When Cs2NaTaSe4 (space group I-42m) is calculated with SCAN, the computed direct gap Eg,dir is 2.425 eV.
We ran rSCAN on Ga3BP4 (space group P-4m2) ((001) biaxial strain, ε = +0.75%) and found that its computed direct gap Eg,dir is 0.913 eV.
We ran PBEsol on InBN2 (space group P-4m2) (+1.5% biaxial strain parallel to (110), zero out-of-plane strain) and found that its computed direct gap Eg,dir is 0.593 eV.
When Pb4Sn2SeTe5 (space group P3m1) is calculated with DD-r2SCANH, the computed direct gap Eg,dir is 0.771 eV.
When Cd4Zn4S7Se (space group P3m1) is calculated with r2SCAN+SOC, the computed direct gap Eg,dir is 1.118 eV.
When unstrained SiC (cubic, F-43m) is measured, the smallest direct gap is 6.0 eV (300 K). We ran WC on 2H-silicon carbide (space group P63mc) (shear strain of +1.5% between the [1-100] and [11-20] directions) and found that its computed direct gap Eg,dir is 3.829 eV.
When GaAlNAs (space group Cc) (lattice fixed to that of GaAlNP) is calculated with HSE06, the computed direct gap Eg,dir is 2.214 eV.
When LiLu2NbO6 (space group R3) is calculated with PBEsol, the computed direct gap Eg,dir is 3.806 eV.
When CaYAgSe3 (space group Cmcm) (on the lattice of SrYAgSe3) is calculated with HSE06, the computed direct gap Eg,dir is 2.372 eV.
We ran DSH on Al2BAs3 (space group I-4m2) ((001) biaxial strain, ε = -1.5%) and found that its computed direct gap Eg,dir is 1.707 eV.
In experiments on unstrained LaZnPO (P4/nmm), the band gap is 1.5 eV (approximate). We ran HSE03 on LaZnPO (space group R-3m) (-3% [11-20] uniaxial strain) and found that its computed direct gap Eg,dir is 1.782 eV, its elastic strain energy is 8.050 meV atom⁻¹ and its uniaxial stress (tension positive) is -4.657 GPa.
When SO2 (sulphur dioxide) (space group P21) (under 3 GPa) is calculated with rVV10, the computed direct gap Eg,dir is 2.474 eV.
When In5P2As2Sb (space group Cm) (+0.8% uniaxial strain along [100]) is calculated with HSE06, the computed direct gap Eg,dir is 0.398 eV.
We ran HSE06 on BaZnOTe (space group P63mc) and found that its computed direct gap Eg,dir is 2.977 eV.
We ran sX-LDA on La2Zn2PSbO2 (space group P4mm) (+3% [100] uniaxial strain) and found that its computed direct gap Eg,dir is 0.391 eV.
In experiments on unstrained Al4SiC4 (hexagonal wurtzite-type Al4SiC4, P63mc), the smallest direct gap is 3.2 eV (phase modulated spectroscopic ellipsometry). We ran DD-PBE0 on Al4SiC4 (space group P63mc) (+1.5% biaxial strain in the (0001) plane, other dimensions held) and found that its computed direct gap Eg,dir is 2.635 eV.
We ran AM05 on Ge3SnO6 (space group R-3) and found that its computed direct gap Eg,dir is 1.616 eV.
When In2AlGaS4 (space group C2) is calculated with WC, the computed direct gap Eg,dir is 0.694 eV.
When Cs2Rb3LiF6 (space group C2) is calculated with HISS, the computed direct gap Eg,dir is 7.767 eV.
When Mg4Zn4S7Se (space group P3m1) is calculated with r2SCAN+SOC, the computed direct gap Eg,dir is 2.495 eV.
When SrBi2HfO6 (space group R3) (at 9 GPa) is calculated with HSE12, the computed direct gap Eg,dir is 4.569 eV.
We ran PBE0 on Li2ClI (space group I-42d) (+1.5% biaxial strain in the (001) plane) and found that its computed direct gap Eg,dir is 6.159 eV.
We ran HSE06 on GaVO4 (gallium vanadate) (space group I41/amd) (lattice fixed to that of ScVO4) and found that its computed direct gap Eg,dir is 4.038 eV.
Experimentally, ScVO4 (I41/amd) has an optical gap of 3.49 eV (77 K, lowest band of the luminescence excitation spectrum). We ran M08-SO on zircon-type ScVO4 (space group I41/amd) and found that its computed direct gap Eg,dir is 7.380 eV.